## InAlBSb3 (space group Cm)
r2SCAN+SOC results
DOS near E<sub>F</sub> (about ±0.4 eV): 0.078 states/eV per atom

## La6Sc2SO (space group Fm-3m)
LDA results
DOS near E<sub>F</sub> (about ±0.4 eV): 1.187 states/eV per atom
Voigt–Reuss–Hill shear modulus: 27.92 GPa
E<sub>VRH</sub>: 72.44 GPa
max. Γ phonon freq. (computed cell): 355.9 cm^-1
ν<sub>H</sub>: 0.297
v<sub>L</sub> (polycrystal): 4.166 km/s

## tetragonal LaNb<sub>2</sub>Ru<sub>3</sub> (space group P4/mmm)
HSE06 results
DOS near E<sub>F</sub> (about ±0.4 eV): 0.446 states/eV per atom
max. Γ phonon freq. (computed cell): 291.5 cm^-1

## Lu2InSn3O6 (space group C2/m), -3% biaxial strain in the (010) plane, other dimensions held
r2SCAN results
DOS near E<sub>F</sub> (about ±0.4 eV): 0.121 states/eV per atom
strain energy per atom: 29.12 meV atom⁻¹
mean in-plane stress (negative in compression): -10.31 GPa

## Ca4Ag3AuAs4 (space group Imm2)
PBEsol results
DOS near E<sub>F</sub> (about ±0.4 eV): 0.102 states/eV per atom

## PbGe3Te8 (space group P422)
PBEsol results
DOS near E<sub>F</sub> (about ±0.4 eV): 0.295 states/eV per atom
max. Γ phonon freq. (computed cell): 155.2 cm^-1

## monoclinic Hf<sub>3</sub>Zn<sub>2</sub>CdGa<sub>6</sub> (space group C2/m)
HSE06 results
DOS near E<sub>F</sub> (about ±0.4 eV): 0.245 states/eV per atom
mixing enthalpy with respect to P4/mmm HfZnGa<sub>2</sub> and P4/mmm HfCdGa<sub>2</sub>: 8.910 meV atom⁻¹

## tetragonal La<sub>4</sub>CoIr<sub>3</sub>Ge<sub>4</sub> (space group I-42m)
PBEsol results
DOS near E<sub>F</sub> (about ±0.4 eV): 0.682 states/eV per atom
spin polarization ratio near the Fermi energy: 9.98 %
Voigt–Reuss–Hill shear modulus: 37.28 GPa
E<sub>VRH</sub>: 95.97 GPa
max. Γ phonon freq. (computed cell): 235.3 cm^-1
largest on-site spin moment: 0.589 μ_B

## tetragonal Co<sub>3</sub>Ir<sub>3</sub>Ni<sub>2</sub>Si<sub>4</sub> (space group I-42m)
LDA results
DOS near E<sub>F</sub> (about ±0.4 eV): 0.849 states/eV per atom
mixing enthalpy with respect to P-4m2 Ir<sub>3</sub>NiSi<sub>2</sub> and P-4m2 Co<sub>3</sub>NiSi<sub>2</sub>: 28.10 meV atom⁻¹

## trigonal Ba<sub>3</sub>Sn<sub>2</sub>PbO<sub>9</sub> (space group P-3m1)
PBEsol results
DOS near E<sub>F</sub> (about ±0.4 eV): 0.321 states/eV per atom
Voigt–Reuss–Hill shear modulus: 84.93 GPa
E<sub>VRH</sub>: 211.3 GPa
C11: 249.0 GPa
C12: 79.71 GPa
C13: 84.19 GPa

## HfZr2Co3Ni3Ga3 (space group Imm2)
HSE06 results
DOS near E<sub>F</sub> (about ±0.4 eV): 0.128 states/eV per atom
spin polarization ratio near the Fermi energy: 97.20 %
largest on-site spin moment: 1.673 μ_B

## rhombohedral GaAl<sub>6</sub>N<sub>3</sub>As<sub>4</sub> (space group R3m), same cell size and shape as GaAl<sub>6</sub>N<sub>3</sub>P<sub>4</sub>
HSE06 results
DOS near E<sub>F</sub> (about ±0.4 eV): 0.048 states/eV per atom

## eta-Mn<sub>3</sub>N<sub>2</sub>, -2.4% uniaxial deformation along [001], cell otherwise fixed
LDA results
DOS near E<sub>F</sub> (about ±0.4 eV): 0.473 states/eV per atom
largest on-site spin moment: 3.443 μ_B
expt.: unstrained Mn3N2 (I4/mmm): ordered moment = 3.4 μB (for Mn, 11 K, neutron powder diffraction)

## tetragonal FeIr<sub>3</sub> (space group P4/mmm)
LDA (VWN) results
DOS near E<sub>F</sub> (about ±0.4 eV): 1.125 states/eV per atom
largest on-site spin moment: 1.944 μ_B

## 312 MAX phase Ti<sub>3</sub>C<sub>2</sub>Ge, ε<sub>biax</sub> = +1.6% in the (0001) plane
OFR2 results
DOS near E<sub>F</sub> (about ±0.4 eV): 0.335 states/eV per atom

## In4BiN3 (space group P-43m)
PBEsol results
DOS near E<sub>F</sub> (about ±0.4 eV): 0.466 states/eV per atom
Voigt–Reuss–Hill shear modulus: 15.07 GPa
E<sub>VRH</sub>: 42.79 GPa
max. Γ phonon freq. (computed cell): 404.1 cm^-1
mixing enthalpy with respect to F-43m InN and F-43m InBi: 370.6 meV atom⁻¹
ν<sub>H</sub>: 0.420

## monoclinic Al<sub>8</sub>CoPtNi<sub>2</sub> (space group C2/m)
LAK results
DOS near E<sub>F</sub> (about ±0.4 eV): 0.301 states/eV per atom

## monoclinic Ga<sub>4</sub>AlBN<sub>2</sub>As<sub>4</sub> (space group Cm)
TM results
DOS near E<sub>F</sub> (about ±0.4 eV): 0.080 states/eV per atom

## orthorhombic HfZr<sub>2</sub>Pt<sub>3</sub>Zn<sub>3</sub> (space group Amm2)
BLYP results
DOS near E<sub>F</sub> (about ±0.4 eV): 0.636 states/eV per atom

## hexagonal Ni<sub>2</sub>InSn (space group P-6m2)
BLYP results
DOS near E<sub>F</sub> (about ±0.4 eV): 0.512 states/eV per atom

## tetragonal TiNi<sub>2</sub>Al<sub>3</sub> (space group P4/mmm)
OFR2 results
DOS near E<sub>F</sub> (about ±0.4 eV): 0.553 states/eV per atom

## monoclinic La<sub>4</sub>Ir<sub>4</sub>NiPd (space group C2/m)
HSE06 results
DOS near E<sub>F</sub> (about ±0.4 eV): 0.428 states/eV per atom
max. Γ phonon freq. (computed cell): 254.4 cm^-1

## trigonal PbGeTe<sub>3</sub> (space group P-31m)
LDA results
DOS near E<sub>F</sub> (about ±0.4 eV): 0.442 states/eV per atom
max. Γ phonon freq. (computed cell): 266.0 cm^-1

## monoclinic Ca<sub>3</sub>NbO<sub>4</sub> (space group P2/c)
PBEsol results
DOS near E<sub>F</sub> (about ±0.4 eV): 0.173 states/eV per atom

## rhombohedral ScPdCuNi<sub>3</sub> (space group R3m)
r2SCAN results
DOS near E<sub>F</sub> (about ±0.4 eV): 1.096 states/eV per atom
max. Γ phonon freq. (computed cell): 363.2 cm^-1
mixing enthalpy with respect to F-43m ScPdNi<sub>4</sub> and F-43m ScPdCu<sub>4</sub>: 5.011 meV atom⁻¹

## tetragonal HfSe (space group P4/nmm)
rev-vdW-DF2 results
DOS near E<sub>F</sub> (about ±0.4 eV): 0.483 states/eV per atom

## SrNi2Al9 (space group P6/mmm)
HSE06 results
DOS near E<sub>F</sub> (about ±0.4 eV): 0.273 states/eV per atom

## tetragonal Sc<sub>3</sub>Ru<sub>2</sub>Ni (space group P4/mmm)
PBEsol results
DOS near E<sub>F</sub> (about ±0.4 eV): 0.548 states/eV per atom

## L12 Fe3Pt (space group Pm-3m)
r2SCAN+rVV10 results
DOS near E<sub>F</sub> (about ±0.4 eV): 0.870 states/eV per atom
spin polarization ratio near the Fermi energy: -73.42 %
largest on-site spin moment: 3.103 μ_B
expt.: ordered moment = 2.7 μB (for Fe)

## tetragonal FeBe<sub>3</sub> (space group P4/mmm), uniaxial strain ∥ [110]: -0.8%
r2SCAN+SOC results
remark: not the ground state
DOS near E<sub>F</sub> (about ±0.4 eV): 0.411 states/eV per atom
largest on-site spin moment: 1.575 μ_B
maximum absolute site-resolved orbital moment m<sub>orb</sub>: 0.025 μ_B

## Zr3Ti2Ag (space group P4/mmm)
SOGGA results
DOS near E<sub>F</sub> (about ±0.4 eV): 1.107 states/eV per atom

## AlBiTe2 (space group C2/c)
optB88-vdW results
DOS near E<sub>F</sub> (about ±0.4 eV): 0.366 states/eV per atom
max. Γ phonon freq. (computed cell): 287.4 cm^-1